First-principles data

LaIrIn2 in No. 63 by r²SCAN -> heat of formation -0.62 eV per atom
La3Pd2Ge4 in C2/m, -0.5% uniaxial strain along [010] by MACE-MPA-0 (machine-learned potential) -> volume per atom 23.7 Å³ per atom
ScBi2SeS3Cl in No. 8 by GGA-PBEsol (remark: doubtful: it relaxed to a cell whose proportions differ from the given one's by over 8%) -> volume per atom 22.9 Å³ per atom
Tl2Cu2ZrSe4 in No. 12, +0.5% isotropic strain within the (001) plane by r²SCAN -> E_strained − E_unstrained 0.256 meV per atom, mean in-plane stress σ_∥ (positive = tensile) 0.421 GPa
Co2Ni2Cu3 in Imm2, at 16 GPa by HISS -> calculated electronic band gap 0.00 eV
CaMgO2 in Pmmn by MACE-MPA-0 (machine-learned potential) -> heat of formation -2.89 eV per atom
Ag2CdSiSTe3 in Cm by revPBE0 -> calculated electronic band gap 1.79 eV
strontium titanium oxide in No. 167 by GGA-PBEsol -> volume per atom 11.8 Å³ per atom; vs lab value: SrTiO3 (Pm-3m): volume 11.91 Å³/atom (diffraction)
TiSnPtS6 in Cm by r²SCAN (remark: doubtful: it includes the strain energy of another functional's geometry) -> heat of formation -0.79 eV per atom
V2Te9 in No. 15 by r2SCAN+D3(BJ) -> volume per atom 30.8 Å³ per atom
La6In2C in No. 225, at a pressure of 6 GPa by r²SCAN -> volume per atom 27.0 Å³ per atom
MnGaO3 in No. 194 by WC (remark: doubtful: it includes the strain energy of another functional's geometry) -> heat of formation -1.62 eV per atom
Fe2CoAlC in No. 123 by rev-vdW-DF2+SOC -> near-Fermi-level density of states (DOS, window half-width ≈ 0.2 eV) 0.964 states/eV per atom, maximum site-projected spin moment 0.751 Bohr magnetons, largest orbital moment magnitude on any atom 0.010 Bohr magnetons
PdAu2Al4 in No. 166 by SevenNet-l3i5 (machine-learned potential) (remark: without LO-TO splitting) -> highest optical phonon frequency at Γ 277 cm⁻¹
Y2Fe2In in No. 65 by r²SCAN -> near-Fermi-level density of states (DOS, window half-width ≈ 0.2 eV) 0.801 states/eV per atom
PbLaAgS2Se in No. 63 by optB86b-vdW -> calculated minimum direct energy gap 1.687 eV
Nb8Cr in No. 139 by HSE12s -> near-Fermi-level density of states (DOS, window half-width ≈ 0.2 eV) 1.135 states/eV per atom
Cs2PbO2 in No. 2 by PET-OMAD-S (machine-learned potential) -> volume per atom 27.9 Å³ per atom
Pu2Pd2In in No. 127 by HSE (remark: not the ground state) -> magnetic moment 2.12 Bohr magnetons per atom
Ta3Ir3Ge2Si in P-62m by PET-OMat-S (machine-learned potential) -> bulk modulus B 238 GPa
LuBiO4 in No. 14 by PBE0 -> calculated electronic band gap 3.12 eV
SrGd2NiO5 in No. 71, keeping the BaGd2NiO5 lattice by BEEF-vdW -> magnetic moment 1.78 Bohr magnetons per atom
SrRuN3 in No. 63 by GGA-PBEsol -> heat of formation -0.34 eV per atom
Co2AuSn in No. 123 by MACE-MPA-0 (machine-learned potential) -> volume per atom 14.7 Å³ per atom
HfVPd10 in No. 12 by r²SCAN (remark: doubtful) -> maximum site-projected spin moment 0.085 Bohr magnetons, spin polarisation near the Fermi level 24.11 %
La2GaAl2Pb in P-6m2, on the lattice of La2GaAl2Ge by HSEsol -> calculated electronic band gap 0.00 eV
SnC2N2Se2 in No. 2, at a pressure of 3 GPa by evGW0@r2SCAN -> calculated minimum direct energy gap 3.398 eV
AsS2 in No. 194 by r2SCAN+D3(BJ) -> near-Fermi-level density of states (DOS, window half-width ≈ 0.2 eV) 0.519 states/eV per atom, energy relative to the C2/m phase 401.6 meV per atom
Ru2Ir9Co in No. 123, at a pressure of 4.5 GPa by SCAN+rVV10 -> near-Fermi-level density of states (DOS, window half-width ≈ 0.4 eV) 0.873 states/eV per atom, spin polarisation near the Fermi level -1.34 %, maximum site-projected spin moment 1.995 Bohr magnetons
Zr4CoNi in No. 97 by GGA-PBEsol -> volume per atom 17.6 Å³ per atom
Mn3N in No. 182, +1.6% isotropic strain within the (10-10) plane by PBEsol+DMFT -> maximum PM-phase persistent d-shell moment 3.261 Bohr magnetons, maximum instantaneous local moment of a d shell 3.506 Bohr magnetons
C10H8Br2F2N2Pd in No. 2 by DFT-LDA (remark: doubtful: it includes the strain energy of another functional's geometry) -> heat of formation -0.25 eV per atom